| compound | symmetry | case | functional | remark | result | experimental value |
|---|---|---|---|---|---|---|
| NbGeO$_{4}$ | Cmmm | - | hybrid DFT (HSE06) | - | electronic density of states near the Fermi level (within about 0.2 eV) 0.072 states/eV per atom | - |
| intermetallic TaNbMn$_{2}$Cr$_{2}$ | Imm2 | with the lattice vectors of TaNbV$_{2}$Cr$_{2}$ | DFT (r2SCAN) | doubtful | electronic density of states near the Fermi level (within about 0.2 eV) 0.967 states/eV per atom; spin polarization near the Fermi level 27.46 %; largest local spin magnetic moment μ$_{spin}$ 2.561 μB | - |
| orthorhombic NiGe | Pnma | +3.6% shear strain between [100] and [001] | DFT-PBEsol | - | electronic density of states near the Fermi level (within about 0.2 eV) 0.303 states/eV per atom; energy difference ΔE with respect to the unstrained lattice 6.128 meV atom⁻¹; shear stress 4.137 GPa | - |
| intermetallic Lu$_{2}$IrCo | P4/mmm | pressurized to 5 GPa | vdW-DF-cx | doubtful: the k-mesh, or the interpolation on it, may be too coarse | electronic density of states near the Fermi level (within about 0.2 eV) 0.424 states/eV per atom | - |
| Lu$_{3}$ZrAs$_{4}$ (lutetium zirconium arsenide) | Cmmm | - | rev-vdW-DF2 | - | electronic density of states near the Fermi level (within about 0.2 eV) 0.246 states/eV per atom | - |
| intermetallic Nb$_{3}$Ni$_{2}$ | P6$_{3}$/mmc | - | MS0 | - | electronic density of states near the Fermi level (within about 0.2 eV) 1.102 states/eV per atom | - |
| ScInGa2N4 | P4/mmm | - | WC | - | electronic density of states near the Fermi level (within about 0.2 eV) 0.092 states/eV per atom | - |
| HfMoS2Te2 | P3m1 | - | DFT (LDA) | - | electronic density of states near the Fermi level (within about 0.2 eV) 0.372 states/eV per atom | - |
| intermetallic BaHgPb | P6$_{3}$/mmc | - | hybrid DFT (HSE06) | - | electronic density of states near the Fermi level (within about 0.2 eV) 0.063 states/eV per atom | - |
| intermetallic Nb$_{2}$Co$_{3}$Al | P4/mmm | under biaxial strain of +3% in the (110) plane | DFT-PBEsol | - | electronic density of states near the Fermi level (within about 0.2 eV) 0.896 states/eV per atom; energy difference ΔE with respect to the unstrained lattice 16.98 meV atom⁻¹; average in-plane normal stress (+ tensile, − compressive) 6.753 GPa | - |
| intermetallic Nb$_{4}$VCu$_{5}$ | P4/mmm | - | GAM | - | electronic density of states near the Fermi level (within about 0.2 eV) 1.089 states/eV per atom | - |
| Au4In3Sb | I4/mmm | - | DFT (r2SCAN) | - | electronic density of states near the Fermi level (within about 0.2 eV) 0.388 states/eV per atom | - |
| CrRhAs (chromium rhodium arsenide) | P$\bar{6}$2m | two-up, one-down spin sequence | SOGGA11 | - | electronic density of states near the Fermi level (within about 0.2 eV) 0.658 states/eV per atom; spin polarization near the Fermi level -6.13 %; largest local spin magnetic moment μ$_{spin}$ 3.285 μB; E − E(FM start) -26.47 meV per Cr atom | CrRhAs (P-62m): ordered moment = 2.21 μB (for Cr, 3.5 K, neutron powder diffraction) |
| intermetallic Au$_{3}$Cu$_{2}$ | R$\bar{3}$m | - | TM | - | electronic density of states near the Fermi level (within about 0.2 eV) 0.299 states/eV per atom | - |
| intermetallic NbRu$_{2}$Mg | Fm$\bar{3}$m | - | DFT (LDA) | - | electronic density of states near the Fermi level (within about 0.2 eV) 0.709 states/eV per atom; mean carrier speed at the Fermi energy 4.180 10⁵ m/s | - |
| intermetallic NiRhPdGa | F$\bar{4}$3m | under biaxial strain of -1% in the (001) plane | DFT-PBEsol | - | electronic density of states near the Fermi level (within about 0.2 eV) 1.145 states/eV per atom; mean carrier speed at the Fermi energy 1.707 10⁵ m/s; spin polarization near the Fermi level -61.05 %; largest local spin magnetic moment μ$_{spin}$ 0.539 μB; magnetocrystalline anisotropy per atom (positive favours an easy axis over an easy plane) 0.007 meV atom⁻¹; magneto-crystalline anisotropy energy (MAE) per volume (positive values favour an easy axis) 0.088 MJ/m³ | - |
| VMo$_{2}$C$_{2}$ (vanadium molybdenum carbide) | R$\bar{3}$m | - | AM05 | - | electronic density of states near the Fermi level (within about 0.2 eV) 0.551 states/eV per atom | - |
| AgPd2Zn | P4/mmm | started as Cmmm | hybrid DFT (HSE06) | - | electronic density of states near the Fermi level (within about 0.2 eV) 0.134 states/eV per atom; polycrystalline shear modulus in the Voigt-Reuss-Hill approximation 38.63 GPa; E$_{Hill}$ 105.7 GPa; total energy with respect to the Fm$\bar{3}$m structure 12.03 meV atom⁻¹; Hill-averaged Poisson ratio 0.367; longitudinal wave velocity of the polycrystalline aggregate 4.196 km s⁻¹ | - |
| intermetallic CoPd$_{2}$Ni$_{4}$ | R3m | - | DFT (r2SCAN) | - | electronic density of states near the Fermi level (within about 0.2 eV) 0.933 states/eV per atom; spin polarization near the Fermi level -69.03 %; largest local spin magnetic moment μ$_{spin}$ 2.010 μB | - |
| Cu3Ag3Sn2Bi2 | Pm | - | optB88-vdW | doubtful | electronic density of states near the Fermi level (within about 0.2 eV) 0.397 states/eV per atom | - |
| Ti4CdC2As | P-6m2 | on the lattice of Hf4CdC2As | vdW-DF3-opt2 | - | electronic density of states near the Fermi level (within about 0.2 eV) 0.825 states/eV per atom | - |
| FeTi$_{2}$Si$_{2}$ (iron titanium silicide) | Immm | shear strain of +4.5% between the [001] and [010] directions | MS0 | - | electronic density of states near the Fermi level (within about 0.2 eV) 0.694 states/eV per atom | - |
| TiZr$_{2}$C$_{2}$ (titanium zirconium carbide) | Immm | - | hybrid DFT (HSE06) | - | electronic density of states near the Fermi level (within about 0.2 eV) 0.392 states/eV per atom; polycrystalline shear modulus in the Voigt-Reuss-Hill approximation 112.0 GPa; E$_{Hill}$ 277.7 GPa; Hill-averaged Poisson ratio 0.239; longitudinal wave velocity of the polycrystalline aggregate 7.420 km s⁻¹; shear sound speed (polycrystalline) 4.345 km s⁻¹ | - |
| Mn$_{2}$SiGe | P2$_{1}$ | under biaxial strain of +1.6% in the (001) plane | AM05 | - | electronic density of states near the Fermi level (within about 0.2 eV) 0.808 states/eV per atom; spin polarization near the Fermi level -27.01 %; largest local spin magnetic moment μ$_{spin}$ 1.168 μB | - |
| HgTi$_{2}$C (mercury titanium carbide) | R$\bar{3}$m | - | AM05 | - | electronic density of states near the Fermi level (within about 0.2 eV) 0.460 states/eV per atom; mean carrier speed at the Fermi energy 3.600 10⁵ m/s | - |
| intermetallic V$_{4}$CrRu$_{3}$ | P4/mmm | - | rMS-RPBEl | - | electronic density of states near the Fermi level (within about 0.2 eV) 0.999 states/eV per atom | - |
| intermetallic Ta$_{7}$Co | I4/mmm | - | HSE12 | - | electronic density of states near the Fermi level (within about 0.2 eV) 0.591 states/eV per atom; spin polarization near the Fermi level -10.20 %; largest local spin magnetic moment μ$_{spin}$ 1.900 μB | - |
| NbRu8 | I4/mmm | - | OFR2 | - | electronic density of states near the Fermi level (within about 0.2 eV) 1.111 states/eV per atom | - |
| PbSnZnSe3 | I4mm | - | r2SCAN+SOC | - | electronic density of states near the Fermi level (within about 0.2 eV) 0.099 states/eV per atom | - |
| intermetallic Ti$_{4}$TaAl$_{5}$ | P4/mmm | under biaxial strain of +1.6% in the (001) plane | WC | - | electronic density of states near the Fermi level (within about 0.2 eV) 0.842 states/eV per atom | - |
| NbS (niobium(II) sulfide) | P$\bar{6}$m2 | under biaxial strain of +2% in the (10$\bar{1}$0) plane | HSEsol | - | electronic density of states near the Fermi level (within about 0.2 eV) 0.509 states/eV per atom; mean carrier speed at the Fermi energy 6.952 10⁵ m/s; energy difference ΔE with respect to the unstrained lattice 14.84 meV atom⁻¹; average in-plane normal stress (+ tensile, − compressive) 7.854 GPa | - |
| Cu3Se2 | R32 | at 16 GPa | HISS | - | electronic density of states near the Fermi level (within about 0.2 eV) 0.363 states/eV per atom | - |